Computed values

Task: estimate the HSEsol result for GaCo5BC [Imm2, No. 44] (remark: doubtful: it relaxed to a cell whose proportions differ from the given one's by over 8%).
Answer: magnetic moment 0.83 Bohr magnetons per atom

Q: What does MS-B86bl give for the (001) surface of MnCO3 [P2/c] (11.6 Å film) (remark: not the ground state)?
A: The magnetic moment is 1.00 Bohr magnetons per atom.

Q: What does r²SCAN give for the CoBaF6 (11-20) surface [R-3m, No. 166] (d_slab = 10.9 Å)?
A: The magnetic moment is 0.62 Bohr magnetons per atom.

Q: What does DFT-LDA give for AlCuCo [P21/m, No. 11]?
A: The magnetic moment is 0.42 Bohr magnetons per atom.

Q: What does PBEsol+U give for the WNiO4 (001) surface [P21/c, No. 14] (d_slab = 10.0 Å)?
A: The magnetic moment is 0.33 Bohr magnetons per atom.

Task: estimate the v2-sregTM result for PbFe3Ge2 [P6/mmm, No. 191].
Answer: magnetic moment 0.87 Bohr magnetons per atom

Q: What does DFT-LDA give for the TlCo2Se2 (101) surface [I4/mmm, No. 139] (d_slab = 3.6 Å) (remark: doubtful)?
A: The magnetic moment is 0.00 Bohr magnetons per atom.

Task: estimate the r2SCAN+rVV10 result for Ga5Mn2 [P4/mbm, No. 127].
Answer: magnetic moment 0.74 Bohr magnetons per atom
Experimentally, it has a saturation moment per atom of 0.3871 μB (magnetisation measurement).

Task: estimate the HSEsol result for the CuCeOTe (100) surface [P4/nmm, No. 129] (d_slab = 8.1 Å).
Answer: magnetic moment 0.25 Bohr magnetons per atom

Q: What does r2SCAN+D3(BJ) give for a 2D sheet of VZr2Hf2Se10 [C2/m, No. 12] (1 monolayer)?
A: The magnetic moment is 0.08 Bohr magnetons per atom.

Task: estimate the r2SCAN+rVV10 result for MnRbFrF6 [F-43m, No. 216].
Answer: magnetic moment 0.33 Bohr magnetons per atom

Task: estimate the BEEF-vdW result for LuCu2O4 [I41/a].
Answer: magnetic moment 0.13 Bohr magnetons per atom

Q: What does GGA-PBEsol give for a film, in (100) orientation, of Ni5Ge (thickness ≈ 11 Å, Pt substituted for the outermost Ni)?
A: The magnetic moment is 0.13 Bohr magnetons per atom.

Q: What does r²SCAN give for a film, in (001) orientation, of Al2Cr (thickness ≈ 12 Å, Ga substituted for the outermost Al)?
A: The magnetic moment is 1.06 Bohr magnetons per atom.

Task: estimate the GGA-PBEsol result for the Nb2Cu3O8 (001) surface [P-1, No. 2] (d_slab = 17.3 Å) (remark: not the ground state).
Answer: magnetic moment 0.22 Bohr magnetons per atom

Task: estimate the MS-PBEl result for the (111) surface of UAl3 [Pm-3m] (12.2 Å film) (remark: not the ground state; doubtful).
Answer: magnetic moment 0.59 Bohr magnetons per atom

Task: estimate the HSE result for Ti2FeO5 [Cmcm, No. 63].
Answer: magnetic moment 0.50 Bohr magnetons per atom

Task: estimate the r²SCAN result for a film, in (110) orientation, of Al5IrFe4 (ca. 8 Å thick).
Answer: magnetic moment 0.98 Bohr magnetons per atom

Task: estimate the vdW-DF2 result for a 2D sheet of OsKOCl4 [C2/m, No. 12] (2-layer) (remark: doubtful).
Answer: magnetic moment 0.00 Bohr magnetons per atom

Task: estimate the r²SCAN result for a film, in (010) orientation, of MnAg3F7 (about 11 Å thick, orientation given in the ordered crystal's axes, with sodium in place of the outermost silver).
Answer: magnetic moment 0.27 Bohr magnetons per atom

Q: What does GGA-PBEsol give for the Mn3Ba2As2O2 (100) surface [I4/mmm, No. 139] (d_slab = 3.9 Å) (remark: not the ground state)?
A: The magnetic moment is 1.23 Bohr magnetons per atom.

Task: estimate the OFR2 result for RhCs2F6 [P-3m1, No. 164].
Answer: magnetic moment 0.11 Bohr magnetons per atom

Task: estimate the GGA-PBEsol result for the (100) surface of PuSbTe [P4/nmm] (10.7 Å film).
Answer: magnetic moment 1.62 Bohr magnetons per atom

Task: estimate the HSE result for the Ni3CoFe2 (010) surface [Cmmm, No. 65] (d_slab = 15.7 Å).
Answer: magnetic moment 1.75 Bohr magnetons per atom